Calculated properties

According to GGA-PBEsol, Ta replacing W (Ta<sub>W</sub>) (site 1 of 2) in W<sub>3</sub>MoSi<sub>8</sub> (Cmmm, #65) (substituted fraction x = 1/9) has an average DOS within approximately ±0.4 eV of the Fermi level of 0.187 states/eV per atom.
At the PBE+D3(BJ) level, a sheet of Bi<sub>2</sub>Sb<sub>2</sub>S<sub>3</sub>Te<sub>3</sub> (Cm, #8) (1 monolayer) shows an ionisation energy of 5.44 eV.
According to GLLB-SC, 3R-WS<sub>2</sub> (R3m, #160) has a hole effective mass m<sub>h</sub>* harmonically averaged over directions of 0.694 m₀. Experiment gives WS2 (single layer, P63/mmc) a hole mass of 0.4 m_e (monolayer, film, 110 K, ARPES).
According to MACE-MPA-0 (machine-learned potential), Na<sub>2</sub>Li<sub>2</sub>Ta<sub>3</sub>NbO<sub>12</sub> (R3, #146) has a shear modulus (VRH average) of 63.09 GPa, a polycrystalline Young's modulus (Hill) of 155.6 GPa, an elastic stiffness constant C<sub>11</sub> of 185.8 GPa, an elastic stiffness constant C<sub>12</sub> of 41.42 GPa, an elastic stiffness constant C<sub>13</sub> of 56.44 GPa and an elastic stiffness constant C<sub>33</sub> of 196.3 GPa.
At the PET-MAD-S 1.6 (machine-learned potential) level, Al<sub>3</sub>Pb (Pm-3m, #221) (remark: doubtful: the cell and its end members may not have kept one structure) shows an enthalpy of mixing ΔH<sub>mix</sub> with respect to pure Fm-3m lead and Fm-3m aluminum of 333.8 meV atom⁻¹.
According to GGA-PBE, Ni replacing Co (Ni<sub>Co</sub>) in ScCoSn (Fmmm, #69) (12.5% Ni-doped) has an average DOS within approximately ±0.4 eV of the Fermi level of 0.968 states/eV per atom, a near-E<sub>F</sub> spin polarization of 9.43 %, a net μ<sub>spin</sub> per cell of 1.53 Bohr magnetons and a highest spin magnetic moment among all atomic sites of 0.129 Bohr magnetons.
According to HSE06@PBE, a K<sub>4</sub>SeTe(11-20) slab (R-3m, #166) (d<sub>slab</sub> = 5.6 Å) has a calculated E<sub>g</sub>^dir of 2.562 eV.
At the GGA-PBE level, a scheelite-type HfSiO<sub>4</sub>(001) slab (I4<sub>1</sub>/a, #88) (d<sub>slab</sub> = 10.5 Å) shows a surface energy per unit area of 0.89 J/m2.
According to GGA-PBE, a neutral Zn-site vacancy (V<sub>Zn</sub>) in ZnSnS<sub>3</sub> (R3c, #161) (30-atom simulation cell) has a mean radial displacement of the defect's first coordination shell (positive outward) of 0.009 Å and a maximum host-atom displacement of 0.189 Å.
At the r²SCAN level, neutral interstitial O (O<sub>i</sub>) in KSnAs (P6<sub>3</sub>mc, #186) (24-atom simulation cell) shows a maximum host-atom displacement of 0.335 Å.
At the PET-MAD-S 1.6 (machine-learned potential) level, CdZn<sub>4</sub>S<sub>5</sub> (R3m, #160) shows a lowest q = 0 optical phonon frequency ν<sub>opt</sub> (minus sign if imaginary) of 36.07 1/cm.
At the GGA-PBE level, RuCoNiAl<sub>3</sub> (P3m1, #156) shows an average DOS within approximately ±0.4 eV of the Fermi level of 0.416 states/eV per atom, a shear modulus (VRH average) of 91.06 GPa, a polycrystalline Young's modulus (Hill) of 233.8 GPa, an elastic stiffness constant C<sub>11</sub> of 319.3 GPa, an elastic stiffness constant C<sub>12</sub> of 118.6 GPa and an elastic stiffness constant C<sub>13</sub> of 98.46 GPa.
According to rev-vdW-DF2, a sheet of alpha-GeS (3 monolayers) has an ionisation energy of 5.10 eV. In the lab, GeS (orthorhombic (GeS-type, Pnma)) shows an ionisation energy of 5.7 eV (photoemission).
According to GGA-PBE, a (100) film of In (about 8 Å thick) has a vacuum work function of 3.88 eV.
According to r²SCAN+rVV10, A15 Nb<sub>3</sub>Sn (Pm-3n, #223) (remark: doubtful) has an average DOS within approximately ±0.4 eV of the Fermi level of 1.002 states/eV per atom.
According to GGA-PBE, CoNiAl2 (P4/mmm) has a net magnetic moment μ of 0.13 μB/atom.
According to GGA-PBE, Mg<sub>5</sub>CdO<sub>6</sub> (C2/m, #12) has a formation energy per atom of -2.40 eV per atom.
According to GGA-PBEsol, a sheet of CdMnBrCl3 (remark: doubtful) has an E<sub>vac</sub> − E<sub>CBM</sub> of 4.43 eV.
According to PBE+D3(BJ), a neutral Hf-site vacancy (V<sub>Hf</sub>) (site 2 of 2) in Hf<sub>2</sub>ZrTiS<sub>8</sub> (P2/m, #10) (24-atom simulation cell) (remark: doubtful: the moment doesn't fit the electron count, so bands are partly filled on this k-mesh) has a calculated energy gap between occupied and unoccupied states of 0.000 eV.
According to r²SCAN, a B2 AlRu(110) slab (Pm-3m, #221) (d<sub>slab</sub> = 4.2 Å) has a vacuum work function of 4.73 eV.
At the rev-vdW-DF2 level, Si substituting for As (site 2 of 6) in InGa5As6 (Pm) (1 in 24) shows a calculated energy gap between occupied and unoccupied states of 0.000 eV.
According to GGA-PBE, Mg5HgSTeSe4 (Cm) has a CBM effective mass of 0.17 m₀.
According to PET-MAD-S 1.6 (machine-learned potential), P replacing Se (P<sub>Se</sub>) (site 1 of 3) in SnPtSSe<sub>3</sub> (P3m1, #156) (substituted fraction x = 1/12) (remark: doubtful: it includes the strain energy of another functional's geometry) has a ΔE<sub>sub</sub> of 0.89 eV.
According to SCAN, Ga replacing Si (Ga<sub>Si</sub>) (site 2 of 2) in α-Si<sub>3</sub>N<sub>4</sub> (substituted fraction x = 1/12) (remark: doubtful: it includes the strain energy of another functional's geometry) has a ΔE<sub>sub</sub> of 4.00 eV.